Simulation summary

- Ga7P4As3 [R3m, rhombohedral]: r²SCAN atomic volume 21 Å³/atom
- wurtzite BP [P63mc], -3.6% uniaxial strain along [0001]: MACE-MPA-0 (machine-learned potential) atomic volume 11 Å³/atom; vs lab value: unstrained BP (F-43m): volume = 11.68 Å³/atom (diffraction)
- Al5N4P [Imm2, orthorhombic]: r²SCAN atomic volume 12 Å³/atom
- Ba2Tl2O5 (barium thallium oxide) [Ima2, orthorhombic]: r²SCAN atomic volume 18 Å³/atom; vs lab value: Ba2Tl2O5 (Pnma): volume = 18.17 Å³/atom (diffraction)
- In4BiSb3 (indium bismuth antimonide) [I4mm, tetragonal], 2 GPa: MACE-MPA-0 (machine-learned potential) atomic volume 29 Å³/atom
- CsTlHgS2 (cesium thallium mercury sulfide) [P2/c, monoclinic]: r²SCAN atomic volume 36 Å³/atom
- B5N2As3 [Imm2, orthorhombic]: Hartree-Fock atomic volume 10 Å³/atom
- ZnMgHg4Se4Te2 [C222, orthorhombic]: r²SCAN atomic volume 30 Å³/atom
- AlGa7N5As3 [P3m1, trigonal], -3% (0001) biaxial strain: SevenNet-0 (machine-learned potential) atomic volume 15 Å³/atom
- CaAl2Ge2 (calcium aluminum germanide) [C2/m, monoclinic]: PET-MAD-S 1.6 (machine-learned potential) atomic volume 22 Å³/atom; vs lab value: CaAl2Ge2 (P-3m1): volume = 21.68 Å³/atom (293 K, diffraction)
- Al5N2P2As [Imm2, orthorhombic]: GGA-PBEsol atomic volume 16 Å³/atom
- ZnCu2SiSe2Te2 [Fmm2, orthorhombic]: HSE atomic volume 24 Å³/atom
- BaSrMgMoO6 [F-43m]: MS0 atomic volume 13 Å³/atom
- half-Heusler CoTiAs [F-43m, cubic]: GGA-PBEsol atomic volume 14 Å³/atom
- Cd2Zn2S3Se [Cmm2]: GGA-PBEsol atomic volume 23 Å³/atom
- Zr2VFe3 [R-3m], at 4 GPa: r²SCAN (remark: doubtful) atomic volume 15 Å³/atom